First-principles data

With r²SCAN, we obtain for Lu<sub>2</sub>AlNbO<sub>7</sub> (Cm) (+1.6% biaxial strain in the (001) plane) a V/N of 14 Å³/atom.
Calculations on Ag<sub>4</sub>Au<sub>5</sub>Pd (P2/m) with HSEsol yield a V/N of 17 Å³/atom.
Calculations on CS<sub>14</sub> (R-3m) (at 1.5 GPa) with DFT-LDA yield a V/N of 21 Å³/atom. Experimentally, CS14 (R-3m) at ambient pressure has a volume of 25.30 Å³/atom (diffraction).
Calculations on C<sub>2</sub>H<sub>6</sub>Hg (P2<sub>1</sub>/c) (at 1 GPa) with r²SCAN+rVV10 yield a V/N of 10 Å³/atom.
With r²SCAN, we obtain for CrMoRu<sub>6</sub> (P-6m2) (+2% uniaxial strain along [11-20]) a V/N of 14 Å³/atom.
Calculations on Ni<sub>2</sub>AuZn (P4/mmm) (at 7.5 GPa) with r²SCAN yield a V/N of 12 Å³/atom.
With BEEF-vdW, we obtain for FeNiAs (P-62m) (remark: not the ground state; doubtful) a V/N of 13 Å³/atom.
Calculations on ordered Hf<sub>0.5</sub>Zr<sub>0.5</sub>Ga (C2) (-1.5% biaxial strain in the (100) plane) with GGA-PBEsol yield a V/N of 18 Å³/atom.
With GGA-PBEsol, we obtain for Cu<sub>2</sub>CdIn<sub>2</sub>Se<sub>5</sub> (Cm) (+1.6% biaxial strain in the (001) plane) a V/N of 25 Å³/atom.
With HISS, we obtain for FeMnPtAu<sub>5</sub> (Pmm2) a V/N of 17 Å³/atom.
Calculations on Mn<sub>8</sub>C (Fm-3m) with MACE-MPA-0 (machine-learned potential) yield a V/N of 11 Å³/atom.
With HSE, we obtain for RhPt5 (Cmmm) a V/N of 15 Å³/atom.